DFT results

When Ta3Br7 (Cmce) is measured, the volume is 26.80 Å³/atom (diffraction). According to rev-vdW-DF2, Ta3Br7 in Cmce has an atomic volume of 27.6 Å³/atom.

According to LAK on r²SCAN geometries, an O atom (bonded to 1 In, 1 Ga and 1 Zn; 3.72 Å from the defect) at an O vacancy holding two H (charge 0; as two H on metals; the missing O was bonded to 2 In, 1 Ga and 1 Zn; nearest metals Ga at 2.1 Å, In at 2.2 Å, Zn at 2.3 Å, In at 2.5 Å and Zn at 3.2 Å) in amorphous-phase InGaZnO4 (remark: such values missed their lab check; a learned potential made the glass) has a ¹⁷O NMR quadrupolar coupling parameter C_Q of 4.84 MHz.

At the HSE06 + Boltzmann transport with a constant mean free path level, PdZrSb in Pnma (r2SCAN-relaxed structure, b < a < c) (remark: not checked against measurements) shows a transverse orbital magnetoresistance Δρ/ρ at Bλ = 100 T nm (averaged over three axes) of 3.1 %, a transverse orbital magnetoresistance Δρ/ρ at Bλ = 1000 T nm (averaged over three axes) of 69 %, an orbital magnetoresistance with field parallel to current (average of three axes, B times mean free path = 100 T nm) of 1.7 % and an orbital magnetoresistance with field parallel to current (average of three axes, B times mean free path = 1000 T nm) of 34 %.

According to LAK on r²SCAN geometries, an O atom (bonded to 1 In, 1 Ga and 1 Zn; 2.84 Å from the defect) at interstitial H (charge -1; as a hydroxyl; nearest metals Zn at 2.3 Å, Zn at 2.3 Å, Ga at 2.5 Å, Ga at 2.8 Å and In at 3.0 Å) in amorphous In-Ga-Zn oxide (In:Ga:Zn = 1:1:2) (remark: such values missed their lab check; a learned potential made the glass; metals trap two of the electrons, and in HSE06 such forms are almost never as stable as charge +1) has a ¹⁷O NMR quadrupolar coupling parameter C_Q of 4.38 MHz.

According to r²SCAN+rVV10, the reaction GeH4(g) → GeH3* + H* (dissociative adsorption) at the two atoms of one dimer (bare Ge and bare Ge) on otherwise H-covered Si(001)-2×1 (2.36 nm² cell) (remark: not checked against measurements) has an adsorption energy of the reactant before it reacts (negative values mean binding) of -0.33 eV and a reaction energy relative to the separated reactants of -1.95 eV.

According to PBE0-D3(BJ)//ωB97X-D3(BJ), gaseous Zr(MeCp)2Me(OMe) (name: methoxo(methyl)bis(methylcyclopentadienyl)zirconium) (remark: not checked against measurements; the ion is at best metastable) has an AEA of -0.03 eV and a vertical detachment energy (VDE) of the anion of 0.36 eV.

According to transition-state theory on ωB97M-V//r²SCAN+rVV10, (cyclopentadienyl)trimethoxohafnium adsorbed on amorphous HfO2 surface bearing 6.7 OH groups per nm² (lateral cell area: 1.19 nm²) (remark: not checked against measurements; one patch of a glass that a learned potential made) has an Arrhenius activation energy of molecular desorption at 250 °C of 2.90 eV, a decadic logarithm of the molecular desorption rate constant in s⁻¹ at 150 °C of -9.8, a decadic logarithm of the molecular desorption rate constant in s⁻¹ at 250 °C of -3.2, a decadic logarithm of the molecular desorption rate constant in s⁻¹ at 350 °C of 1.3 and a decadic logarithm of the molecular desorption rate constant in s⁻¹ at 450 °C of 4.5.

At the one-shot HSE06 on r²SCAN+rVV10 orbitals and geometries level, a slab model of the orthorhombic Pca21 Hf0.5Zr0.5O2 (111) surface (free-standing, 8 cation layers) (c-axis polarization, alternating hafnium and zirconium planes, uncovered surfaces) (remark: not checked against measurements) shows a ΔE_bulk of the parent phase relative to the m-phase (P21/c) of 66.1 meV per cation.

At the DFT-r2SCAN level, an interstitial O2 molecule in amorphous In-Ga-Zn oxide (In:Ga:Zn = 5:1:6) (charge -2, as a peroxide ion, with O bonded to Zn at 2.03 Å, In at 2.33 Å, and O bonded to Zn at 2.05 Å, In at 2.30 Å, In at 2.39 Å) (remark: a learned potential made the glass) shows a d_O–O of 1.491 Å, a maximum harmonic wavenumber ν̃_max of the defect atoms, host held fixed of 854 cm-1 and a mean atoms-in-molecules (AIM) charge of that oxygen of -0.71 e.

At the HSE06-D3//r²SCAN+rVV10 level, XeF2 adsorbed on hydroxylated wurtzite ZnO(10-10), with 3.0 terminal OH, 3.0 bridging OH and 3.0 H2O per nm² (molecular adsorption, coverage 0.75 nm⁻²) (remark: not checked against measurements; at best metastable, as a reacted form is lower in r2SCAN+rVV10) shows an adsorbate binding energy Eb (more negative = stronger binding) of -0.44 eV.

At the ωB97M-V//ωB97X-D3(BJ) level, the gas-phase ion-pair formation e⁻ + SiPhF2 → SiPhF⁺ + F⁻ + e⁻ (remark: not checked against measurements) shows a 0 K thermochemical threshold energy of 9.96 eV.

At the optB88-vdW//rev-vdW-DF2 level, Al(C2H5)F* → AlF* + C2H5* on Al-terminated Al3Ta(110) (remark: the same calculation in rev-vdW-DF2 missed its lab check; the saddle has no imaginary mode on a rigid slab; the saddle is mainly another motion than the bond's breaking) shows a barrier height from the adsorbed reactant to the transition state of 0.99 eV.